First-principles data

Within HSE06, a sheet of HfNBr is found to have a theoretical lowest direct band-gap energy E<sub>dir</sub> of 3.194 eV.

Within PBE, ilmenite cobalt titanate ((10-10) plane strained biaxially by +3%, remaining dimensions unchanged) is found to have a max. atomic spin moment m<sub>s</sub> of 2.479 μ_B, a strain energy per atom of 20.71 meV/atom and an average in-plane stress (tensile positive) of 9.941 GPa. Measurements on CoTiO3 (R-3) find an ordered moment of 3.08 μB (for Co, at 1.5 K, by neutron diffraction, on a powder).

Within optB88-vdW, rhombohedral Sc<sub>2</sub>In<sub>2</sub>GaN<sub>5</sub> [R3m] (+3% [0001] uniaxial strain) is found to have a theoretical lowest direct band-gap energy E<sub>dir</sub> of 1.232 eV.

Within MACE-MPA-0 (machine-learned potential), TaNbRu2 [P4/mmm] (remark: without LO-TO splitting) is found to have an ω<sub>max</sub>(Γ) of 183 cm^-1.